{"compound": "SnSi3", "space_group": "P3m1", "method": "GFN1-xTB (tight binding)", "volume [Å³ per atom]": 24.1}
{"compound": "NiBrI", "space_group": "R3m", "system": "+1.5% biaxial strain in the (0001) plane", "method": "MACE-MPA-0+D3(BJ) (machine-learned potential)", "volume [Å³ per atom]": 26.4}
{"compound": "InAlO3", "space_group": "R32", "system": "+1.5% uniaxial strain along [0001]", "method": "optB88-vdW", "volume [Å³ per atom]": 11.1}
{"compound": "In2PSb", "space_group": "P-4m2", "method": "r²SCAN", "volume [Å³ per atom]": 30.2}
{"compound": "Ta3AlC2", "space_group": "P63/mmc", "system": "+1% uniaxial strain along [0001]", "measured": "unstrained Ta3AlC2 (P63/mmc): volume = 13.32 Å³/atom (293 K, diffraction)", "method": "PBEsol", "volume [Å³ per atom]": 13.1}
{"compound": "Ir5Ni2Pt", "space_group": "Pm", "system": "at 6 GPa", "method": "PBEsol", "volume [Å³ per atom]": 13.2}
{"compound": "Sr3ZrHf2O9", "space_group": "P4/mmm", "method": "PBEsol", "volume [Å³ per atom]": 13.9}
{"compound": "Ga3AlP4", "space_group": "R3m", "system": "at 4.5 GPa", "method": "GFN1-xTB (tight binding)", "volume [Å³ per atom]": 21.0}
{"compound": "Ti2TaCo3", "space_group": "Cm", "system": "-0.8% uniaxial strain along [001]", "method": "PET-OMat-S (machine-learned potential)", "volume [Å³ per atom]": 13.7}
{"compound": "CdBe4S3Se2", "space_group": "R3m", "method": "PET-MAD-S 1.6 (machine-learned potential)", "volume [Å³ per atom]": 17.5}
{"compound": "Co2PdNi2", "space_group": "R-3m", "method": "PBEsol", "volume [Å³ per atom]": 11.4}
{"compound": "FeB2", "space_group": "Pnma", "system": "+2% biaxial strain in the (010) plane", "measured": "unstrained FeB2 (P6/mmm): volume = 8.12 Å³/atom (diffraction)", "method": "PBEsol", "volume [Å³ per atom]": 7.3}
{"compound": "Cu2NF", "space_group": "P-4m2", "system": "at 5 GPa", "method": "PBEsol", "volume [Å³ per atom]": 11.0}
{"compound": "HfMoN2", "space_group": "Pnnm", "system": "+0.5% uniaxial strain along [010]", "method": "PBEsol", "volume [Å³ per atom]": 10.7}
{"compound": "tetragonal WSi2", "space_group": "I4/mmm", "system": "-1% uniaxial strain along [100]", "measured": "unstrained WSi2 (I4/mmm): volume = 13.48 Å³/atom (diffraction)", "method": "LAK", "volume [Å³ per atom]": 13.4}
{"compound": "WMoS6", "space_group": "Amm2", "method": "GFN1-xTB (tight binding)", "remark": "doubtful: it relaxed to a cell whose proportions differ from the given one's by over 8%", "volume [Å³ per atom]": 22.1}